CaSc₂O₄ in P6̄
functional: HSE
calculated bandgap: 4.78 eV

K₃MnO₃ in P2₁/c
functional: HSE
calculated bandgap: 3.12 eV

Y₃AlN₄ in Pca2₁
functional: r²SCAN
calculated bandgap: 0.63 eV

ZrSn₂O₆ in P2₁/c
functional: r2SCAN+rVV10
calculated bandgap: 2.59 eV

TlFeO₂ in P6̄2c
functional: HSE
calculated bandgap: 2.73 eV

Zr₂VSi in C2/m
functional: r²SCAN
calculated bandgap: 0.00 eV

CuSn₃As₅ in P6₃/mmc
functional: r2SCAN+rVV10
calculated bandgap: 0.00 eV

ZnNi2ZrO5 in Cmcm
functional: r2SCAN+U
calculated bandgap: 2.54 eV

Ru₂VO₆ in P4₂/mnm
functional: r2SCAN+U
calculated bandgap: 0.00 eV

Mn₃Ir₉B₄ in R3m
functional: r²SCAN
calculated bandgap: 0.00 eV

CoGa₂Se₃ in P1̄
functional: r2SCAN+rVV10
calculated bandgap: 0.00 eV

α-Si₃N₄
functional: r²SCAN
calculated bandgap: 5.34 eV
lab value: optical gap = 5.6 eV (powder, diffuse reflectance edge)

Ca₃MgSe₄ in Pm3̄m
functional: r2SCAN+rVV10
calculated bandgap: 1.85 eV

CsTlGe₂Te₃ in P2₁3
functional: r2SCANh
calculated bandgap: 2.01 eV

K₈Ag₂MoS₈ in C2
functional: an optimally tuned hybrid with spin-orbit coupling
calculated bandgap: 2.54 eV

LaBi5O9 in Cm
functional: G0W0 with spin-orbit coupling
calculated bandgap: 2.14 eV

CuAuSe2 in C2/m
functional: HSE
calculated bandgap: 0.00 eV

Hf2Te5 in P21/m
functional: r²SCAN
remark: without spin-orbit coupling
calculated bandgap: 0.13 eV

BeCN₂ in R3̄m
functional: GW (G0W0@r2SCAN)
calculated bandgap: 4.69 eV

CsLiFeCrV₂O₉ in P2₁/m
functional: r²SCAN
calculated bandgap: 1.15 eV

W3N5 in C2/m
functional: r²SCAN
calculated bandgap: 0.00 eV

RbK₂Na₆Sb₃ in P3̄m1
functional: HSEsol
calculated bandgap: 1.42 eV

RuSiO₄ in C2/m
functional: r²SCAN
calculated bandgap: 0.00 eV

ScAgC in P4/mmm
functional: r²SCAN
calculated bandgap: 0.00 eV